Simulation summary

[LDA] La2ScFeO6 [P4/mmm]: magnetization M = 0.22 μB per atom
[SCAN] Fe2CoNi [P2/m]: magnetization M = 2.02 μB per atom
[HSE06] vanadium oxymonochloride (VOCl), ultrathin sheet, -2% equibiaxial in-plane strain: magnetization M = 0.67 μB per atom
[LDA] 1T-iron dichloride, -1% (0001) biaxial strain: magnetization M = 1.33 μB per atom; vs experiment: unstrained FeCl2 (R-3m): saturation moment per atom 1.467 μB (single crystal, in a saturating field, 4.2 K, saturation magnetisation above the metamagnetic transition)
[optB88-vdW] monoclinic intermetallic CoAg₂Cu [P2/m], +1.6% (010) biaxial strain: magnetization M = 0.36 μB per atom
[PBE] hexagonal ZrFe₆Ge₆ (zirconium iron germanide) [P6/mmm], [11̄00], [112̄0] shear strain component = +4.5%: magnetization M = 0.85 μB per atom
[LDA] tetragonal intermetallic Fe₂Co₃Pt₃ [P4mm], under uniaxial strain of +0.5% in the [100] direction: magnetization M = 1.42 μB per atom
[revPBE] tetragonal SrCaVO₄ (strontium calcium vanadium oxide) [I4mm], under uniaxial strain of -1.6% in the [001] direction: magnetization M = 0.12 μB per atom
[PW91] trigonal intermetallic CoPtNi [P3m1]: magnetization M = 0.91 μB per atom
[LDA] cubic intermetallic GdZn [Pm3̄m]: magnetization M = 3.65 μB per atom; vs experiment: saturation moment per atom 3.68 μB (CsCl-type cubic, 5 K, SQUID magnetometry)
[PBE] WVS₂Te₂, ultrathin sheet, +1.5% equibiaxial in-plane strain: magnetization M = 0.00 μB per atom
[PBE] MoRu2Co3 [P3m1]: magnetization M = 0.60 μB per atom
[LDA] tetragonal TiVO₄ (titanium vanadium oxide) [I4̄m2]: magnetization M = 0.14 μB per atom
[r²SCAN] MnFe5 [P-3m1], -1.5% biaxial strain in the (0001) plane: magnetization M = 2.02 μB per atom
[PBE] tetragonal Y₂NiSiO₆ [P4/mmm], fixed La₂NiSiO₆ cell: magnetization M = 0.06 μB per atom
[PBE] orthorhombic ReCrO₄ (rhenium chromium oxide) [Immm], under uniaxial strain of +0.75% in the [001] direction: magnetization M = 0.01 μB per atom
[PW91] tetragonal intermetallic NaMnBi [P4/nmm]: magnetization M = 0.00 μB per atom
[r²SCAN] monoclinic LiVP₃O₁₀H [C2]: magnetization M = 0.12 μB per atom
[PBE] Nb3V3Fe5Zn [R3m]: magnetization M = 0.57 μB per atom
[LDA] rhombohedral Co₄GaGe₃ (cobalt gallium germanide) [R3], +2% (112̄0) biaxial strain: magnetization M = 0.09 μB per atom
[PBE] hexagonal intermetallic Zr₂TiCr₁₂Fe [P6̄m2]: magnetization M = 0.03 μB per atom
[LDA] hexagonal CrTaS₄ (chromium tantalum sulfide) [P6̄m2], fixed CrTaSe₄ cell: magnetization M = 0.00 μB per atom
[PBEsol] SrPbRu2O6 [I-42m], +2% biaxial strain in the (110) plane: magnetization M = 0.31 μB per atom
[PBEsol] antiperovskite Fe₃RhN, -1% (001) biaxial strain: magnetization M = 1.55 μB per atom; vs experiment: unstrained Fe3RhN (Pm-3m): saturation moment per atom 1.66 μB (powder, saturation magnetisation)